Calculated properties

At the r²SCAN level, W2VSnS8 [Imm2] (remark: doubtful: it includes the strain energy of another functional's geometry) shows a formation energy from the elements of -0.65 eV per atom.
According to GGA-PBEsol, orthorhombic Ag3NpO4 [Fmmm] has a magnetic moment of 0.22 μB per atom.
At the LAK level, rhombohedral Si5CSn4 [R3m] shows a mean density of states in a window of roughly ±0.2 eV centred on EF of 0.048 states/eV per atom.
At the revTPSS level, rhombohedral GaCuS2 [R-3m] shows a hole eff. mass (directional harmonic avg.) of 0.642 m0. In experiments on GaCuS2 (I-42d), the hole mass is 0.69 m_e (single crystal, Hall-effect analysis).